DFT results

GeO8Si2Sn (space group C2, No. 5), Fe atom occupying a Ge lattice site, 1 of 4 replaced / optB88-vdW / net magnetic moment of the simulation cell (spin only): 4 Bohr magnetons / largest atomic spin magnetic moment: 3.046 Bohr magnetons
fcc Pd / GGA-PBE / bulk elastic modulus: 169 GPa [experiment: bulk modulus = 189 GPa (fcc, 293 K, adiabatic)]
LiNS3 (space group R-3c, No. 167) / revPBE+D3(BJ) / density of states N(E) averaged over approximately EF ± 0.4 eV: 0.206 states/eV per atom
AsKMg(11-20) surface (space group P63mc, No. 186), 6.7 Å thick film / GGA-PBE / CBM depth below vacuum: 3.0 eV
3C-CGe / AM05 / average volume per atom: 12 A^3/atom
Ga3InP4 (space group R3m, No. 160), Sb atom occupying a P lattice site (site 2 of 4), 1 of 16 replaced / GGA-PBE / lattice parameter a: 4.005 Å / unit-cell edge length c: 39.30 Å / average of the 4 shortest interatomic distances from the doping site: 2.589 Å / relative change in mean atomic volume: 2.433 %
MnO (space group R-3m, No. 166) / GGA-PBE / largest atomic spin magnetic moment: 4.043 Bohr magnetons [experiment: ordered moment = 4.7 μB (NaCl type, rhombohedrally distorted, for Mn)]
Ge2SeSnTe2(010) surface (space group Cm, No. 8), 6.3 Å thick film / PW91 / VBM depth below vacuum: 4.7 eV
AsGa2P(11-20) surface (space group P3m1, No. 156), 3.9 Å thick film / HSE06@PBE / calculated bandgap energy: 2.6 eV [experiment: bulk AsGa2P (alloy, F-43m): band gap = 2.0 eV (300 K)]
La2SbBi (space group R-3m), (11-20) surface, 6.9 Å film / GGA-PBEsol / calculated bandgap energy: 0.0 eV
hexagonal AsRb3(0001) surface, 10.9 Å thick film / GGA-PBE (remark: doubtful) / density of states N(E) averaged over approximately EF ± 0.2 eV: 0.189 states/eV per atom
C2N3Nb5 (space group Cm, No. 8), Ti atom occupying a Nb lattice site (site 3 of 5), 1 of 15 replaced / GGA-PBE / substitutional energy: 0.0 eV